Simulation summary

According to PET-OMat-S (machine-learned potential), Al$_{2}$In$_{3}$P$_{2}$Sb$_{3}$ (space group R3m) has an average volume per atom of 29.8 Å^3/atom.
According to GGA-PBEsol, CoFeMn$_{2}$C$_{4}$ (space group I$\bar{4}$) has a N(E) within ~0.2 eV of E$_{F}$ of 0.430 states/eV per atom, a spin polarization around the Fermi energy of -90.36 % and a maximum local spin moment of 0.658 μB.
At the MACE-MPA-0 (machine-learned potential) level, Fe$_{5}$Hf$_{4}$Sc (space group P4/mmm) (remark: without LO-TO splitting) shows a top zone-centre optical mode of 248 cm⁻¹.
According to N12, Mg$_{4}$SSe$_{2}$Te (space group Aem2) (remark: doubtful) has a hole eff. mass (directional harmonic avg.) of 0.683 m₀.
At the GGA-PBEsol level, GaNi$_{9}$Sc$_{2}$ (space group P4/mmm) shows a lowest zone-center optical phonon frequency (negative if imaginary) of 101.5 cm⁻¹.
According to GAM, BiFeO (space group R$\bar{3}$m) (remark: doubtful: it includes the strain energy of another functional's geometry) has a heat of formation of -0.42 eV per atom.
According to MACE-MPA-0 (machine-learned potential), AlB4P5 (space group Imm2) has a Hill shear modulus of 61.24 GPa, an E$_{VRH}$ of 154.3 GPa, a ν$_{H}$ of 0.260, an empirically predicted hardness H$_{V}$ of 9.247 GPa, a longitudinal sound velocity v$_{l}$ (polycrystalline) of 8.090 km/s and a transverse acoustic velocity v$_{T}$ in polycrystalline form of 4.609 km/s.
At the PBE0@PBE level, Ba3SrNb2O9 (space group P63/mmc) (+2% biaxial strain in the (0001) plane) shows a calculated min. direct gap of 5.898 eV.
According to SCAN, TlFeCl6 (space group R-3) has a net magnetization of 0.62 μB/atom.
According to GGA-PBEsol, In$_{2}$NiCu$_{3}$Au$_{2}$ (space group Amm2) has a calculated E$_{g}$ of 0.00 eV.
At the vdW-DF-C09 level, SbB3P3As (space group Cm) (remark: doubtful: it includes the strain energy of another functional's geometry) shows a heat of formation of 0.18 eV per atom.
At the HSE level, SnGaCuSe$_{4}$ (space group Imma) shows a calculated min. direct gap of 0.964 eV.
According to PBE0, MoMgCa$_{2}$O$_{6}$ (space group P$\bar{1}$) (with the lattice vectors of Sr$_{2}$MgMoO$_{6}$) has a calculated E$_{g}$ of 4.38 eV.
According to HSE, UAs$_{2}$ (space group Pnma) ((100) plane strained biaxially by +3.6%, remaining dimensions unchanged) has a N(E) within ~0.4 eV of E$_{F}$ of 0.114 states/eV per atom, a spin polarization around the Fermi energy of 36.70 % and a maximum local spin moment of 1.939 μB. As measured, unstrained UAs2 (P4/nmm) has an ordered moment of 1.61 μB (for U, give or take 0.11, by neutron diffraction).
At the GGA-PBEsol level, GdAg2In (space group P4/mmm) (P4/mmm order with 67% unlike pairs) shows a bulk modulus B$_{0}$ of 75 GPa.
At the LMBJ level, Ca2OsBiO6 (space group R-3) (-3% biaxial strain in the (0001) plane) shows a maximum local spin moment of 2.448 μB.